DFT results

We ran HSE06 hybrid DFT on trigonal K$_{2}$NaTa$_{3}$O$_{9}$ [P$\bar{3}$m1] (-0.8% (0001) biaxial strain) and found that its volume is 12 Å³ per atom.
We ran GGA-PBEsol on tetragonal Ti$_{2}$Ag [I4/mmm] (-1.5% [001] uniaxial strain) and found that its volume is 17 Å³ per atom.
When tetragonal VZn$_{5}$Ag$_{2}$ [I4/mmm] is calculated with GGA-PBEsol, the volume is 14 Å³ per atom.
When orthorhombic CuSnZn$_{2}$O$_{4}$ [Imm2] is calculated with DFT-LDA, the volume is 14 Å³ per atom.
As measured, AuCl3 (P21/c) has a volume of 26.81 Å³/atom (diffraction). When monoclinic AuCl$_{3}$ [P2$_{1}$/c] is calculated with PET-MAD-S 1.6+D3(BJ) (machine-learned potential), the volume is 26 Å³ per atom.
When orthorhombic Ca$_{2}$PtAu [Amm2] (+1.2% [100] uniaxial strain) is calculated with CHGNet 0.3.0 (machine-learned potential), the volume is 25 Å³ per atom.
When monoclinic CoPdPt$_{6}$Ni$_{6}$ [Cm] is calculated with EAM (force field), the volume is 13 Å³ per atom.
Measurements on unstrained BN (P63/mmc) find a volume of 9.04 Å³/atom (diffraction). When h-BN [P6$_{3}$/mmc] (-1.2% [1$\bar{1}$00] uniaxial strain) is calculated with rev-vdW-DF2, the volume is 9 Å³ per atom.
When trigonal CdSnS [P3m1] is calculated with r2SCAN meta-GGA, the volume is 24 Å³ per atom.
When CdHgSSe [Ima2] is calculated with GGA-PBEsol, the volume is 27 Å³ per atom.
When YAg4Ga [Cmmm] is calculated with GGA-PBEsol, the volume is 19 Å³ per atom.
We ran HSE06 hybrid DFT on orthorhombic NbPd$_{6}$Cu [Amm2] (+1% (010) biaxial strain) and found that its volume is 15 Å³ per atom.